DFT results

r2SCAN predicts that titanium dioxide (TiO2) (space group Pnma) has a calculated lowest direct bandgap of 3.756 eV. Experimentally, TiO2 (anatase, I41/amd) has a smallest direct gap of 3.98 eV (experiment quoted from earlier work).
HSEsol predicts that NaCl-type barium telluride (biaxial ε∥ = +2%, (001) plane) has a calculated lowest direct bandgap of 2.642 eV.
HSE06@PBE predicts that GaCl3 (space group R-3c) has a calculated lowest direct bandgap of 2.932 eV.
HSE06@PBE gives cesium magnesium bromide (CsMgBr3) (space group P63/mmc) a calculated lowest direct bandgap of 5.405 eV.